DFT results

- Zn6WTi (#123): PET-OMat-S (machine-learned potential) (remark: without LO-TO splitting) top optical phonon 263 cm-1
- Al2InN3 (#156), -4.5% (0001) biaxial strain: DFT-PBEsol (remark: without LO-TO splitting) top optical phonon 829 cm-1
- HgZnSTe (R3m), at 4 GPa: DFT (LDA) (remark: without LO-TO splitting) top optical phonon 354 cm-1
- perovskite KNiF3 (Pm-3m), +0.8% biaxial strain in the (001) plane: RPBE (remark: doubtful; without LO-TO splitting) top optical phonon 386 cm-1; vs experimental value: unstrained KNiF3 (cubic perovskite, Pm-3m): highest zone-centre phonon 446 cm⁻¹ (infrared-active stretching mode, infrared spectroscopy)
- FeSi-type ruthenium monosilicide, external pressure of 4.5 GPa: PET-OMat-S (machine-learned potential) (remark: without LO-TO splitting) top optical phonon 438 cm-1
- MnCaF4 (#140), +2.4% (001) biaxial strain, out-of-plane dimension fixed: DFT-PBE (remark: without LO-TO splitting) top optical phonon 415 cm-1
- GeSi2 (#119), -1% (001) biaxial strain: GFN1-xTB (tight binding) (remark: without LO-TO splitting) top optical phonon 441 cm-1
- TaZrGe2Si2 (#5): MACE-MPA-0 (machine-learned potential) (remark: without LO-TO splitting) top optical phonon 328 cm-1
- ZnMg2O3 (#164): DFT-PBE (remark: without LO-TO splitting) top optical phonon 600 cm-1
- tetragonal cesium superoxide: DFT (LDA) (remark: without LO-TO splitting) top optical phonon 1204 cm-1; vs experimental value: highest zone-centre phonon 1134 cm⁻¹ (powder, 295 K, Raman)
- HgNaP (#186): DFT-PBEsol (remark: without LO-TO splitting) top optical phonon 231 cm-1
- Al4PAs3 (P-43m), +1% uniaxial strain along [001]: DFT-PBEsol (remark: without LO-TO splitting) top optical phonon 394 cm-1
- GaSBr, sheet: vdW-DF-cx (remark: without LO-TO splitting) top optical phonon 352 cm-1
- Cd2SSe (#160): DFT-PBE (remark: without LO-TO splitting) top optical phonon 246 cm-1
- rutile tin dioxide, +1.6% (001) biaxial strain: DFT-PBEsol (remark: without LO-TO splitting) top optical phonon 706 cm-1; vs experimental value: unstrained SnO2 (rutile, P42/mnm): highest zone-centre phonon 777 cm⁻¹ (single crystal, B2g mode)
- PdCuSn8 (C222): PET-MAD-S 1.6 (machine-learned potential) (remark: without LO-TO splitting) top optical phonon 150 cm-1
- Nb2LaKO6 (#123): MACE-MPA-0 (machine-learned potential) (remark: without LO-TO splitting) top optical phonon 559 cm-1
- NaFeAs (P4/nmm): WC (remark: doubtful; without LO-TO splitting) top optical phonon 306 cm-1; vs experimental value: highest zone-centre phonon 281 cm⁻¹ (single crystal, polarised Raman scattering)
- selenium (#152), -3% (0001) biaxial strain: PBE+D3(BJ) (remark: without LO-TO splitting) top optical phonon 197 cm-1; vs experimental value: unstrained Se (trigonal, P3121): highest zone-centre phonon 233 cm⁻¹ (vibrational spectroscopy)
- HgCd2MgS4 (#38): DFT-PBE (remark: without LO-TO splitting) top optical phonon 310 cm-1
- Ni3IrSi8 (#123): GFN1-xTB (tight binding) (remark: without LO-TO splitting) top optical phonon 293 cm-1
- TaRuIrCo (Pmmm): PET-OMat-S (machine-learned potential) (remark: without LO-TO splitting) top optical phonon 205 cm-1
- rock-salt yttrium phosphide: MACE-MPA-0 (machine-learned potential) (remark: without LO-TO splitting) top optical phonon 240 cm-1
- GeSi7C8 (P3m1): SevenNet-l3i5 (machine-learned potential) (remark: without LO-TO splitting) top optical phonon 907 cm-1